First-principles data

[MACE-MPA-0 (machine-learned potential)] TiCo2Al (P4/mmm): formation enthalpy = -0.5 eV per atom [experimental value: TiCo2Al (Fm-3m): formation enthalpy -220 kJ/mol (powder, 298 K, high-temperature direct synthesis calorimetry)]